DFT results

- barium calcium tungstate (Ba$_{2}$CaWO$_{6}$) (I4/m): r2SCAN cell parameter a 5.937 Å, lattice parameter c 8.464 Å; vs observed: a = 5.937, c = 8.402 Å (diffraction)
- (110)-oriented fluorite-type platinum dialuminide surface, 12.6 Å film: r2SCAN (remark: doubtful: it includes the strain energy of another functional's geometry) surface energy 1.4 J/m^2